ordered In$_{0.8}$Al$_{0.2}$P$_{0.4}$Sb$_{0.6}$ (Imm2); r²SCAN; electron effective mass 0.04 m_0
C4H5IN2O (P-1), at 2 GPa; HSE06+D3(BJ); electron effective mass 1.46 m_0
Sb2SO6 (Ccce); LDA; electron effective mass 0.66 m_0
SnZnSSe (P3m1), +3% biaxial strain in the (0001) plane, other dimensions held; HSE06; electron effective mass 0.17 m_0
AlZn$_2$SbO$_6$ (R3), on the lattice of ScZn2SbO6; r²SCAN; electron effective mass 0.24 m_0
SrZrTeO$_6$ (P312), at 3 GPa; PBEsol; electron effective mass 0.55 m_0
MgCd2HgSTe3 (Pm); MVS; electron effective mass 0.18 m_0
Pb$_4$GeSTe$_4$ (I4mm); r²SCAN; electron effective mass 0.42 m_0
CsBrF$_6$ (R$\bar{3}$m), +3% uniaxial strain along [0001], other dimensions held; GLLB-SC (remark: doubtful); electron effective mass 3.52 m_0
LaTlS$_2$ (R$\bar{3}$m); r²SCAN; electron effective mass 1.05 m_0
C$_4$Cl$_3$CoO$_4$Ge (R3), at 1 GPa; r²SCAN+D3(BJ); electron effective mass 2.15 m_0
Ba$_2$SeH$_2$ (I4/mmm), +1.6% uniaxial strain along [100]; HSE06; electron effective mass 0.46 m_0
GaSbO$_4$ (Pnc2); mBEEF (remark: doubtful); electron effective mass 0.23 m_0
K$_4$ThS$_4$ (C2/m); SCAN; electron effective mass 0.69 m_0
C$_{20}$H$_{16}$Br$_2$ (P$\bar{1}$), +1.5% biaxial strain in the (001) plane; r²SCAN+rVV10 (remark: doubtful); electron effective mass 1.65 m_0
CO$_2$-I, at 0.5 GPa; HSEsol; electron effective mass 0.70 m_0
Pb$_2$Hf$_7$O$_{16}$ (R$\bar{3}$), +1.8% shear strain between [1-100] and [0001]; PBEsol (remark: doubtful); electron effective mass 0.77 m_0
NaAs$_3$O$_4$I$_2$ (Amm2); PBEsol; electron effective mass 0.25 m_0
CuCNS (P63mc), +2.25% shear strain between [0001] and [11-20]; PBEsol; electron effective mass 0.77 m_0
C$_4$H$_6$AuF$_6$N$_2$P (Pa$\bar{3}$), -2% uniaxial strain along [110]; rVV10; electron effective mass 1.80 m_0
CdBi$_2$S$_4$ (R$\bar{3}$m), +1.5% uniaxial strain along [1-100], other dimensions held; HSE06+D3; electron effective mass 0.25 m_0
Hg2Mg3S4Se (R3m); SCAN+rVV10; electron effective mass 0.14 m_0
thiourea (CH$_4$N$_2$S) phase VI; r²SCAN+D3(BJ)-ATM; electron effective mass 1.93 m_0
HBr phase III, +2.4% biaxial strain in the (001) plane; rev-vdW-DF2; electron effective mass 0.38 m_0
CsAgAu$_2$Se$_2$ (C2/c); r²SCAN (remark: doubtful); electron effective mass 0.41 m_0
Al$_2$CS (P$\bar{4}$m2); rMGGAC; electron effective mass 0.28 m_0
Sn2SeTe (Pmn21); rev-vdW-DF2 (remark: doubtful: the gap is so narrow that the bands may be inverted); electron effective mass 0.19 m_0
FrK$_2$NbO$_4$ (I$\bar{4}$2m), +3% shear strain between [110] and [001]; r²SCAN; electron effective mass 0.52 m_0
MgCu$_2$SiTe$_3$S (Pc); r²SCAN; electron effective mass 0.43 m_0
BaSrLaRuO6 (F-43m); r²SCAN (remark: not the ground state); electron effective mass 0.79 m_0
XeF$_2$ (I4/mmm); rVV10; electron effective mass 1.15 m_0
wurtzite ZnS (P63mc); LDA; electron effective mass 0.17 m_0 [observed: electron mass 0.28 m_e (experimental value quoted from Madelung's 1992 compilation)]